Simulation summary

Formula & Symmetry & Case & Theory & Remark & Result & experimental value \\
\hline
HfPtSi$_{2}$ & Pmc2$_{1}$, orthorhombic & - & PBEsol & - & lowest optical phonon at the zone centre (negative if imaginary) 25.74 cm⁻¹ & - \\
SiC$_{3}$ & R3m, rhombohedral & - & PBE+rVV10L & - & calculated band gap 1.36 eV & - \\
Mg2Pd3O8 & P63mc & - & B3LYP & - & calculated widest gap near the Fermi level 2.808 eV; calculated gap between filled and empty levels 2.808 eV & - \\
zinc-blende BP & F-43m, cubic & neutral P vacancy ($\mathrm{V_{P}}$), 32-site supercell, μ_B at the B-rich limit & MACE-MPA-0 (machine-learned potential) & - & formation energy 2.81 eV & - \\
As$_{4}$P$_{3}$Br$_{3}$ & Cm, monoclinic & - & PET-MAD-S 1.6+D3(BJ) (machine-learned potential) & - & bulk modulus 20 GPa & - \\
monoclinic GaAlO$_{3}$ & - & - & HSE06@PBE & - & calculated smallest direct gap 4.843 eV & GaAlO3 (alloy, R-3c): band gap 6.45 eV (film, XPS energy-loss onset) \\
(100) HgMg$_{2}$SeTe$_{2}$ surface & Imm2, orthorhombic & 4.5 Å thin film & HSE06@PBE & - & calculated smallest direct gap 2.610 eV & - \\
LaYC2I2 & Cm & sheet, 1 layer & optB88-vdW & doubtful & work function 4.68 eV & - \\
(11-20) MgCd$_{2}$SeTe$_{2}$ surface & P3m1, trigonal & 6.7 Å thin film & LDA & doubtful: it includes the strain energy of another functional's geometry & surface energy 0.41 J/m2 & - \\
K3P & P63/mmc & neutral K vacancy (11-fold site), 24-atom cell & LDA & - & largest spin moment on one atom 0.055 μB & - \\
Fe2PtPd & Pmmm & (110) surface, 4.3 Å film & vdW-DF & - & magnetic moment 1.71 μB/atom & - \\
(110) NbPt$_{2}$Al$_{3}$ surface & Pmc2$_{1}$, orthorhombic & 7.4 Å thin film & r²SCAN & - & density of states within about 0.2 eV of the Fermi level 0.471 states/eV per atom & - \\
MgZnTe2 & Cm & Ag substituting for Mg (site 1 of 2), 12.5% Ag & PBE & - & calculated widest gap near the Fermi level 1.431 eV; calculated gap between filled and empty levels 0.000 eV & - \\
Al2ZrO5 & Cmcm & - & r²SCAN & - & lattice constant a 3.632 Å; lattice constant b 9.538 Å; lattice constant c 10.29 Å; density 4.196 g/cm³; mean distance to the nearest neighbour 1.883 Å; mean distance from Zr to its 6 nearest neighbours 2.098 Å & - \\
(001) CoPdSi$_{2}$ surface & P2$_{1}$, monoclinic & 13.8 Å thin film & r²SCAN & - & work function 4.91 eV & - \\
HfZrTi$_{2}$O$_{8}$ & I-4, tetragonal & neutral interstitial Cu ($\mathrm{Cu_{i}}$), supercell of 24 atoms & HSE06 & doubtful & net spin moment of the cell 0.998 μB; largest spin moment on one atom 0.813 μB & - \\
ordered Sn$_{0.25}$Ge$_{0.75}$Se$_{2}$ & P-4, tetragonal & In atom occupying a Ge lattice site ($\mathrm{In_{Ge}}$) (site 1 of 2), 1-in-6 replacement & PBEsol & - & lattice constant a 5.669 Å; lattice constant c 10.20 Å; mean distance from the doped site to its 4 nearest neighbours 2.583 Å; change in volume per atom -1.583 % & - \\
Cs$_{2}$PbSnI$_{4}$Br$_{2}$ & Pmmm, orthorhombic & - & r²SCAN & - & electron effective mass 0.14 m_e & - \\
(001) Li$_{2}$MnCoAs$_{2}$ surface & P-4m2, tetragonal & 18.7 Å thin film & MACE-MPA-0 (machine-learned potential) & - & surface energy 0.32 J/m2 & - \\
(11-20) ordered Ga$_{0.5}$Al$_{0.5}$As surface & P3m1, trigonal & 10.0 Å thin film & WC & - & ionization potential 5.20 eV & - \\
(110) Hf$_{6}$Al$_{2}$CN surface & C2/m, monoclinic & 12.7 Å thin film & PBE & - & calculated band gap 0.00 eV & - \\
HfZrO4 & P21/m & - & HSE06@PBE & - & calculated band gap 6.23 eV & - \\
alpha-WB & - & - & r²SCAN & - & calculated band gap 0.00 eV & band gap 0 eV (a metal, no gap) \\
SrAs$_{2}$O$_{6}$ & P-31m, trigonal & - & PBEsol & - & lattice constant a 4.921 Å; lattice constant c 5.429 Å; density 4.862 g/cm³; mean distance to the nearest neighbour 1.935 Å; shortest distance between two atoms 1.863 Å & a = 4.85, c = 5.41 Å (PbSb2O6 type) \\